Computed values

Crystal	Symmetry	Case	Functional	Remark	Result	observed
AgBi2S3F	P21/m, No. 11	-	hybrid DFT (HSE06)	-	calculated E_g^dir 1.767 eV; median of the energy distribution of optical transitions 4.056 eV	-
thallium lead iodide	Cmcm, No. 63	+1.2% biaxial strain in the (001) plane	LAK	-	calculated E_g^dir 2.615 eV	unstrained TlPbI3 (Cmcm): band gap = 2.3 eV
Cd3WN4	I-42m	-	DFT-PBEsol	-	calculated E_g^dir 1.747 eV	-
C3H9ClSn	P21/m, No. 11	-	DFT (LDA)	-	calculated E_g^dir 4.942 eV	-
RbScGaF7	Amm2, No. 38	+2.4% uniaxial strain along [001]	WC	-	calculated E_g^dir 4.580 eV	-
C10H6Ga2F4N4	C2/m, No. 12	+3% uniaxial strain along [001]	DFT (LDA)	-	calculated E_g^dir 3.818 eV	-
Pb5S2Se2Te	C2/m, No. 12	-0.75% uniaxial strain along [010]	GW (G0W0 from HSE06)	-	calculated E_g^dir 0.826 eV	-
β-vanadium(V) oxide	-	-	LDA (VWN)	-	calculated E_g^dir 1.685 eV	V2O5 (Pmmn): smallest direct gap = 2.3 eV (powder, diffuse reflectance)
PWO	I41/a, No. 88	on the lattice of CaWO4	LC-ωPBE	-	calculated E_g^dir 8.271 eV	unstrained PbWO4 (scheelite, I41/a): band gap = 3.9 eV
Cd3SbCl3	Pm, No. 6	-	DFT (LDA)	-	calculated E_g^dir 0.459 eV	-
Na2BaSrB2O6	Cm	-	DFT (LDA)	-	calculated E_g^dir 3.599 eV	-
Cu3AuS2	R32, No. 155	+3% uniaxial strain along [0001]	LMBJ	-	calculated E_g^dir 1.665 eV	-
Hf2Zr2S7Se	P3m1, No. 156	+1% uniaxial strain along [0001]	mTASK	-	calculated E_g^dir 1.851 eV	-
LiAgSr2Te2F2	P-4m2, No. 115	-	LMBJ	-	calculated E_g^dir 3.097 eV	-
TiSiO4	Cmmm	-	GW (G0W0 from r²SCAN)	-	calculated E_g^dir 3.030 eV	-
InGa2Al3As6	P3m1, No. 156	-1.6% uniaxial strain along [11-20]	hybrid DFT (HSE06)	-	calculated E_g^dir 1.368 eV; hole conductivity effective mass (directional harmonic mean) 0.278 m_e; energy relative to the unstrained structure 2.657 meV/atom; σ (uniaxial, tension positive) -2.216 GPa	-
Pb2CdBr6	P-31m	-1% uniaxial strain along [11-20]	MS-B86bl	-	calculated E_g^dir 3.177 eV	-
Tl2SCl4Br2	I4/mmm, No. 139	on the lattice of Cs2SCl4Br2	DFT-PBEsol	-	calculated E_g^dir 2.131 eV	-
α-indium(III) telluride	-	-	HSE06+D3(BJ)	doubtful: the gap is so narrow that the bands may be crossed or inverted	calculated E_g^dir 0.130 eV	In2Te3 (α, F-43m): band gap = 1.1 eV (298 K)
C10H8Br2Cl2N2Pd	P-1, No. 2	at 1 GPa	sX-LDA	-	calculated E_g^dir 3.684 eV; hole conductivity effective mass (directional harmonic mean) 1.587 m_e	-
ScGaAl2N4	Cmmm	at 6 GPa	r²SCAN50	-	calculated E_g^dir 6.661 eV	-
MgBeCd4S6	Cm, No. 8	on the lattice of MgBeHg4S6	r²SCANh	-	calculated E_g^dir 2.883 eV	-
Pb2Hg2STe3	P3m1, No. 156	on the lattice of Cd2Hg2STe3	TPSSh	-	calculated E_g^dir 0.672 eV	-
C4S6	P21/c, No. 14	-3% biaxial strain in the (010) plane, other dimensions held	HSE06+D3	-	calculated E_g^dir 2.449 eV; energy relative to the unstrained structure 2.585 meV/atom; average in-plane stress (σ_xx + σ_yy)/2 (tensile > 0) -0.610 GPa	-
K2CuCoH6	P-3m1, No. 164	-	N12-SX	-	calculated E_g^dir 2.616 eV	-
C2N2O6S2	C2/c	at 3 GPa	RS-DDH	-	calculated E_g^dir 6.877 eV	-
double perovskite Ba2MgUO6	-	-	WC	-	calculated E_g^dir 2.126 eV	-
InAl4N2P3	R3m	-	GW (G0W0 from r²SCAN)	-	calculated E_g^dir 0.916 eV	-
SnBi4S7	Cm, No. 8	-	AK13	-	calculated E_g^dir 1.145 eV	-
GeSi4C5	P3m1	on the lattice of SnSi4C5	GW (G0W0 from r²SCAN)	-	calculated E_g^dir 4.063 eV	-
Pb3CdSnTe5	R3m, No. 160	-0.8% biaxial strain in the (0001) plane	DFT (LDA)	-	calculated E_g^dir 0.620 eV	-
lanthanum lutetium oxide	Imma, No. 74	-	B1WC	-	calculated E_g^dir 5.067 eV	LaLuO3 (Pnma): optical gap = 5.6 eV (at an unstated temperature, on a single crystal)